DFT results

| Compound | Symmetry | System | Functional | Remark | Result | measured |
|---|---|---|---|---|---|---|
| Te | R-3 | at 0.5 GPa | HSE06 | - | volume per atom 35.9 Å³ per atom | Te (P3221) at ambient pressure: volume = 33.77 Å³/atom (diffraction) |
| Nb3Te2 | I4/mmm | +2% biaxial strain in the (001) plane | LDA | - | N(E) within ~0.2 eV of E_F 0.564 states/eV per atom | - |
| Ga5P4Sb | Imm2 | - | r2SCAN | doubtful | average electron effective mass 0.30 m0 | - |
| ScZrIr2 | Fm-3m | - | LDA | - | N(E) within ~0.2 eV of E_F 0.751 states/eV per atom; average electron speed at the Fermi level 4.940 10⁵ m/s | - |
| Sr2IrCd | Cm | +1.5% isotropic strain within the (001) plane | HSE06 | - | frequency of the lowest Γ-point optical mode (negative values denote imaginary frequencies) 76.40 1/cm | - |
| Ba2Ca2P2O | I4/mmm | - | AM05 | - | hole effective mass (harmonic mean over directions) 0.251 m0 | - |
| CrTiSi3C5 | P3m1 | -0.5% isotropic strain within the (0001) plane | HSE06 | - | net spin moment 0.20 μB per atom | - |
| Ti3Rh2Pd | P4/mmm | - | LDA | - | N(E) within ~0.2 eV of E_F 1.329 states/eV per atom; highest spin moment of any atom 0.000 μ_B | - |
| PbNbNO2 | I4cm | - | PBEsol | - | second-order elastic constant C13 91.59 GPa; second-order elastic constant C33 116.7 GPa; second-order elastic constant C44 64.19 GPa; Voigt-Reuss-Hill Poisson ratio ν_VRH 0.272; aggregate compressional wave velocity V_P 4.954 km/s; S-wave velocity of the polycrystalline material 2.774 km/s | - |
| marcasite FeS2 | - | at 2 GPa | r2SCAN | - | volume per atom 13.3 Å³ per atom | FeS2 (Pnnm) at ambient pressure: volume = 13.61 Å³/atom (diffraction) |
| Y3AuAl3Ge2 | P-62m | - | r2SCAN+SOC | - | computed band-gap energy 0.00 eV | - |
| Ti6SnTe2 | P-62m | - | PET-OMat-S (machine-learned potential) | - | second-order elastic constant C44 40.65 GPa; Voigt-Reuss-Hill Poisson ratio ν_VRH 0.364; aggregate compressional wave velocity V_P 4.887 km/s; S-wave velocity of the polycrystalline material 2.259 km/s; Debye temperature (elastic) 283.8 K | - |
| LiHgI3 | C2/m | - | r2SCAN | - | average high-frequency dielectric constant 4.828; isotropically averaged refractive index n(λ → ∞) 2.197 | - |
| Ti2ZrNi4Sb4 | I-42m | - | HSE06 | - | cell parameter a 5.929 Å; c 11.70 Å; theoretical density 7.341 g cm⁻³; ⟨d_NN⟩ 2.519 Å; d_min(Zr–first shell) 2.553 Å; largest Zr–ligand distance in the first coordination shell 2.553 Å | - |
| Al4Se3S3 | Cm | +0.5% [001] uniaxial strain | rVV10 | - | volume per atom 22.0 Å³ per atom | - |
| L12 AuAg3 | Pm-3m | - | OFR2 | doubtful | N(E) within ~0.2 eV of E_F 0.303 states/eV per atom; average electron speed at the Fermi level 10.81 10⁵ m/s | - |